Calculated properties

PET-OMat-S (machine-learned potential) run on O6 Sr1 Te1 W1 (space group P3, #143) finished: K_0 = 57 GPa
MS1 run on Hf1 Pt2 S8 Sn1 (space group C2/m, #12), on the lattice of HfSnPt2Se8 (remark: doubtful: the gap is so narrow that the bands may be crossed or inverted) finished: computed minimum direct band gap = 0.658 eV
HSE06+D3(BJ) run on HgVS2 (space group Pmc21), no spin finished: D(E) averaged from about 0.4 eV below to about 0.4 eV above E_F = 0.484 states/eV per atom
r2SCAN-L run on S2 Ta1 Te2 W1 (space group P3m1, #156) finished: D(E) averaged from about 0.4 eV below to about 0.4 eV above E_F = 0.488 states/eV per atom
PET-MAD-S 1.6 (machine-learned potential) run on chalcopyrite cadmium tin diarsenide (space group I-42d, #122) finished: K_0 = 54 GPa
PET-MAD-S 1.6 (machine-learned potential) run on Sc2 Se1 Y1 (space group R3m, #160) finished: K_0 = 58 GPa
rev-vdW-DF2 run on Hf1 O4 Pt1 (space group C2/m, #12) finished: formation energy from the elements = -1.98 eV/atom
DFT (LDA) run on MgSc2S4 (space group Fd-3m), +3% uniaxial strain along [001] finished: computed minimum direct band gap = 1.340 eV [observed: unstrained MgSc2S4 (Fd-3m): band gap 3.0 eV (powder, 300 K, optical)]
rev-vdW-DF2 run on As1 Ni1 Zr1 (space group Cmcm, #63), +1.6% biaxial strain in the (001) plane finished: D(E) averaged from about 0.2 eV below to about 0.2 eV above E_F = 0.900 states/eV per atom, E_strain = 4.551 meV/atom, mean in-plane stress (negative in compression) = 2.274 GPa
DFT (r2SCAN) run on Ni1 Pt3 (space group P4/mmm, #123), +1.6% uniaxial strain along [001] finished: computed E_g = 0.00 eV
DFT (PBEsol) run on NbPt6Sn (space group P4/mmm) finished: minimum optical phonon frequency ω_min at the Γ point (imaginary modes negative) = 60.13 cm⁻¹
PET-OMat-S (machine-learned potential) run on Co2 Mn1 Pd1 (space group P3m1, #156) finished: minimum optical phonon frequency ω_min at the Γ point (imaginary modes negative) = 73.77 cm⁻¹
SCAN+rVV10 run on C7H9NO2S (space group P1, #1), at 1 GPa (remark: doubtful) finished: reciprocal of the direction-averaged inverse hole effective mass = 2.798 m_0
rSCAN run on Co3 Ni2 Pd1 Pt2 (space group Pmmm, #47), -1.2% uniaxial strain along [001] finished: net magnetization = 1.10 μB per atom
hybrid DFT (HSE06) run on SrBiO3 (space group P21/c), +0.75% shear strain between [100] and [010] finished: computed minimum direct band gap = 2.228 eV, E_strain = 0.181 meV/atom, τ = 0.495 GPa
DFT (PBEsol) run on Co1 Ni1 Ru2 Si4 Sr4 (space group C2, #5) finished: D(E) averaged from about 0.4 eV below to about 0.4 eV above E_F = 0.646 states/eV per atom, ΔE relative to the I-42m configuration = 4.759 meV/atom
PBEsol+DMFT run on Ir1 Mn2 O4 (space group Cmmm, #65) finished: largest long-lived d-shell local moment in the paramagnetic state = 4.721 μ_B, maximum instantaneous local moment of a d shell = 4.753 μ_B
BEEF-vdW run on ZnAg7 (space group Fm-3m) finished: formation energy from the elements = -0.01 eV/atom
hybrid DFT (HSE06) run on Cr2 Nb1 W1 (space group Fm-3m, #225) (remark: doubtful: it includes the strain energy of another functional's geometry) finished: formation energy from the elements = 0.48 eV/atom
WC run on NaCl-type gallium(II) telluride finished: D(E) averaged from about 0.2 eV below to about 0.2 eV above E_F = 0.407 states/eV per atom, average band velocity magnitude at E_F = 11.26 10⁵ m/s
DFT (r2SCAN) run on N2 Se1 Ti2 (space group P63/mmc, #194) finished: theoretical density = 5.254 g/cm3, average nearest-neighbor distance ⟨d_NN⟩ = 2.166 angstrom, unit-cell parameter a = 3.431 angstrom, c-axis lattice parameter = 12.57 angstrom, avg. NN distance at the Ti site (4 neighbors) = 2.017 angstrom
DFT (r2SCAN) run on Fe4 Hf1 Zr1 (space group P-3m1, #164), on the lattice of HfTiFe4 finished: elastic modulus C13 = 111.7 GPa, elastic modulus C33 = 325.9 GPa, elastic modulus C44 = 84.03 GPa, largest local spin magnetic moment μ_spin = 2.474 μ_B, Poisson's ratio ν_H in the Hill approximation = 0.275, longitudinal acoustic velocity (polycrystalline average) = 5.657 km s⁻¹
GW (G0W0@HSE06) run on tetrachlorosilane (space group I-43m, #217), at 2 GPa finished: computed E_g = 9.21 eV
DFT (PBEsol) run on hexagonal lanthanum(III) oxide, +2% biaxial strain in the (11-20) plane finished: minimum optical phonon frequency ω_min at the Γ point (imaginary modes negative) = 99.14 cm⁻¹, average high-frequency dielectric constant = 4.837, zero-frequency electronic refractive index (directional average) = 2.199 [observed: unstrained La2O3 (P-3m1): electronic permittivity 4 (refractive index squared), refractive index 1.89 (at 2000 nm)]